Simulation summary

When TaW2 (Fmmm) is calculated with SevenNet-0 (machine-learned potential) (remark: without LO-TO splitting), the highest phonon wavenumber at q = 0 (without LO–TO splitting) is 162 cm-1.
When Si₂GeSn (R3m) is calculated with PBEsol, the volume per atom is 24.4 Å^3/atom.
When a 2D sheet of ScSbTe₃ is calculated with PBE, the theoretical VBM–CBM gap is 0.50 eV.
We ran PBE+D3(BJ) on Se (P3121) (+0.75% biaxial strain in the (0001) plane) (remark: without LO-TO splitting) and found that its highest phonon wavenumber at q = 0 (without LO–TO splitting) is 204 cm-1. Experiment gives unstrained Se (trigonal, P3121) a highest zone-centre phonon of 29.5 meV (A1 mode, Raman).
We ran PBE+D3(BJ) on WMo₂ReSe₈ (Pmm2) (ε_biax = -2% in the (010) plane) and found that its DOS within ~0.4 eV of EF is 0.211 states/eV per atom, its ΔE vs. the undeformed cell is 10.55 meV atom⁻¹ and its average in-plane stress (σxx + σyy)/2 (tensile > 0) is -4.273 GPa.
When Li₂CoCl₄ (Cmmm) (+1% [010] uniaxial strain) is calculated with r²SCANh (remark: doubtful: the cells may differ in a second way, such as a distortion that only some of them made, so their differences needn't come from the stated change), the theoretical VBM–CBM gap is 2.51 eV.
We ran SCC-DFTB (tight binding) on silicon (Ia3̄) ((001) in-plane biaxial strain of +2%, no out-of-plane cell relaxation) (remark: without LO-TO splitting) and found that its highest phonon wavenumber at q = 0 (without LO–TO splitting) is 451 cm-1. In the lab, unstrained Si (diamond cubic, Fd-3m) shows a highest zone-centre phonon of 520 cm⁻¹ (single crystal, micro-Raman).
We ran PBE on LiPbP (P42/mmc) and found that its volume per atom is 26.7 Å^3/atom.
When KCrS2 (R-3m) is calculated with PBEsol, the magnetization M is 0.75 μB per atom.
We ran PBE+D4 on InAlSb₂ (I4̄2d) and found that its minimum optical phonon frequency ω_min at the Γ point (imaginary modes negative) is 39.63 cm-1.
We ran EAM (force field) on ZrTa2 (I4/mmm) (-3% uniaxial strain along [001]) (remark: without LO-TO splitting) and found that its highest phonon wavenumber at q = 0 (without LO–TO splitting) is 178 cm-1.
When rutile titanium dioxide ([001], [100] shear strain component = +3%) is calculated with PBEsol (remark: doubtful), the minimum optical phonon frequency ω_min at the Γ point (imaginary modes negative) is 31.50 cm-1.
We ran PET-OMAD-S (machine-learned potential) on gallium nitride (ε_biax = +1% in the (0001) plane) and found that its volume per atom is 11.6 Å^3/atom. In experiments on unstrained GaN (P63mc), the volume is 11.52 Å³/atom (diffraction).
We ran HSE06+D3(BJ) on cesium lead iodide (P4/mbm) (constrained to the CsSnI₃ lattice) and found that its theoretical VBM–CBM gap is 2.06 eV.
We ran PBE0@PBE on SrCaO₂ (Pnma) and found that its theoretical lowest direct band-gap energy E_dir is 5.503 eV.
When a sheet of WMoS2Se2 (-0.8% biaxial strain in its plane) is calculated with GFN1-xTB (tight binding), the ΔE vs. the undeformed cell is 1.399 meV atom⁻¹ and the mean in-plane stress (σxx + σyy)/2 (negative in compression) is -0.934 N/m.
When TiIn (P4/mmm) is calculated with PET-OMAD-S (machine-learned potential) (remark: without LO-TO splitting), the highest phonon wavenumber at q = 0 (without LO–TO splitting) is 229 cm-1.
When Fe2Co3Ni3 (P4mm) (-1.5% uniaxial strain along [110]) is calculated with PBEsol, the ⟨ε⊥⟩ is 0.430 %.
When TiSnS₂Se₂ (P3m1) (ε_biax = -3% in the (0001) plane) is calculated with rSCAN, the theoretical VBM–CBM gap is 0.00 eV.
When Sn₆O (P3̄1c) is calculated with WC, the DOS within ~0.4 eV of EF is 0.469 states/eV per atom.
When CdHgSe₂ (P4̄m2) is calculated with PBEsol (remark: without LO-TO splitting), the highest phonon wavenumber at q = 0 (without LO–TO splitting) is 181 cm-1.
We ran PET-OMAD-S (machine-learned potential) on WCrSi4 (Cmmm) (+1.6% biaxial strain in the (001) plane) and found that its volume per atom is 12.9 Å^3/atom.
We ran PET-OMAD-S (machine-learned potential) on SnCdS₂ (P4/mmm) (+3% strain along [100], no Poisson relaxation) and found that its ΔE vs. the undeformed cell is 6.009 meV atom⁻¹ and its uniaxial stress σ (positive in tension) is 2.865 GPa.
When Cu₃In₅ (Pm) (ε_biax = -0.5% in the (001) plane) is calculated with PBE, the DOS within ~0.2 eV of EF is 0.344 states/eV per atom.